Simulation summary

BLYP gives rhombohedral In6AlSb7 (R3) (in the unit cell of Ga6AlSb7) a calculated direct gap E_g,dir of 0.590 eV. Measurements on MgGeN2 (Pna21) find a band gap of 4.28 eV (film, optical transmittance). LDA (VWN) predicts that trigonal MgGeN2 (P3m1) has a calculated band gap of 0.24 eV. WC gives tetragonal RhCd2 (P4/mmm) a Debye temperature derived from elastic moduli of 284.7 K. DFT (LDA) predicts that Cu2CdSnO4 (P-3m1) (+1.5% biaxial strain in the (0001) plane, other dimensions held) has a degree of spin polarisation around E_F of -26.82 % and a largest atomic spin magnetic moment of 0.152 μ_B.